A15-type V3Ge: calculated and measured properties

### Bulk modulus
| source | value | notes |
|---|---|---|
| measured | 173 GPa | 4.2 K |
| measured | 176.7 GPa | A15, 4 K, adiabatic |
| revPBE+D3 | 210 GPa | calculated |
| AM05 | 203 GPa | calculated |
| BEEF-vdW | 184 GPa | calculated |
| r²SCAN+rVV10 | 201 GPa | calculated |
| vdW-DF3-opt2 | 194 GPa | calculated |
| GGA-PBEsol | 201.6 GPa | calculated |
| PBE+D3 | 202 GPa | calculated |
| r²SCAN | 197 GPa | calculated |
| DFT-LDA | 216 GPa | calculated |
| GGA-PBE | 185 GPa | calculated |
| RPBE | 174 GPa | calculated |
| PBEsol, Reuss's bound at 300 K, on the crystal relaxed again in that | 195 GPa | calculated |
| PET-OMat, Reuss's bound at 300 K, on a structure that the potential relaxed and DFT didn't | 157 GPa | calculated |
| r²SCAN+D3 | 204 GPa | calculated |